TiPdZnAl (F-43m)
functional: rev-vdW-DF2
mean atomic volume: 15.1 Å3/atom

Hg2SnGeAs4 (I-4, no. 82)
functional: DFT-r2SCAN
mean atomic volume: 26.9 Å3/atom

Ca2Ge4AsP3 (Pm, no. 6)
functional: rVV10
mean atomic volume: 22.4 Å3/atom

Ge2O3 (P21/c, no. 14)
functional: DFT-r2SCAN
mean atomic volume: 10.9 Å3/atom

MgZn (Cmcm, no. 63)
functional: PET-OMAD-S (machine-learned potential)
mean atomic volume: 17.6 Å3/atom

Na3AlAs2 (Ibam)
functional: DFT (LDA)
mean atomic volume: 22.8 Å3/atom

InAlN2 (Pmn21), +1.6% uniaxial strain along [010]
functional: DFT-PBEsol
mean atomic volume: 12.8 Å3/atom

Ba10LaMg (I4/mmm, no. 139)
functional: DFT-HSE06
remark: doubtful: it relaxed to a cell whose proportions differ from the given one's by over 8%
mean atomic volume: 60.5 Å3/atom

Zn2SnSiAs4 (I-4, no. 82)
functional: DFT-PBEsol
mean atomic volume: 23.1 Å3/atom

Hf2Zr4TiVN4 (Imm2)
functional: N12
mean atomic volume: 14.3 Å3/atom

CaYCuSi (F-43m, no. 216)
functional: DFT-r2SCAN
mean atomic volume: 21.6 Å3/atom

CsBaF3 (R3c, no. 161)
functional: PET-MAD-S 1.6 (machine-learned potential)
mean atomic volume: 24.9 Å3/atom

Zn3MoO6 (R3), -1% biaxial strain in the (0001) plane
functional: DFT-r2SCAN
mean atomic volume: 10.6 Å3/atom

ZrMo2SiC4 (P3m1, no. 156)
functional: DFT-r2SCAN
mean atomic volume: 12.9 Å3/atom

RuAgZn2 (Fm-3m, no. 225)
functional: WC
mean atomic volume: 14.0 Å3/atom

Y2PtAu (P4/mmm)
functional: HISS
mean atomic volume: 22.2 Å3/atom

tantalum tetrafluoride (I4/mmm, no. 139), (001) in-plane biaxial strain of -1%
functional: vdW-DF3-opt1
mean atomic volume: 12.5 Å3/atom

Pb2Ge3C (Imm2)
functional: AM05
mean atomic volume: 23.8 Å3/atom

TaNb2W3 (Amm2)
functional: DFT (LDA)
mean atomic volume: 16.2 Å3/atom

rhombohedral perovskite BiAlO3, (11-20) in-plane biaxial strain of +0.8%
functional: DFT-PBEsol
mean atomic volume: 11.1 Å3/atom

YPb2 (Cmcm, no. 63), (100) in-plane biaxial strain of +1.5%
functional: HSEsol+SOC
mean atomic volume: 27.7 Å3/atom
expt.: unstrained YPb2 (Cmcm): volume = 27.77 Å³/atom (diffraction)

AlB2PAs2 (Imm2, no. 44)
functional: DFT-r2SCAN
mean atomic volume: 15.8 Å3/atom

CdHgZn2Se3Te (P1)
functional: DFT (LDA)
mean atomic volume: 25.9 Å3/atom

Cu3Ir4Ge2 (P-3m1)
functional: MS-PBEl
mean atomic volume: 13.1 Å3/atom

Li3SbS4 (I-42m)
functional: BLYP
mean atomic volume: 23.7 Å3/atom

Mn4FeNi3 (Fmm2, no. 42)
functional: MACE-MPA-0 (machine-learned potential)
mean atomic volume: 11.1 Å3/atom

Al4PN2Sb (P-4m2)
functional: DFT-PBEsol
mean atomic volume: 16.1 Å3/atom

arsenic pentaselenide (Fdd2, no. 43)
functional: DFT-r2SCAN
mean atomic volume: 38.4 Å3/atom

Ag2LaSi2 (P4/mmm, no. 123)
functional: DFT-HSE06
mean atomic volume: 19.9 Å3/atom
expt.: Ag2LaSi2 (I4/mmm): volume = 19.63 Å³/atom (diffraction)

CdHgSTe (Pmm2, no. 25), (001) in-plane biaxial strain of +0.8%
functional: DFT-PBEsol
mean atomic volume: 29.4 Å3/atom

SnGe3O8 (P2/m, no. 10)
functional: DFT-r2SCAN
mean atomic volume: 10.0 Å3/atom

Be3ZnSe4 (P-43m, no. 215), pressure: 10 GPa
functional: LAK
mean atomic volume: 17.1 Å3/atom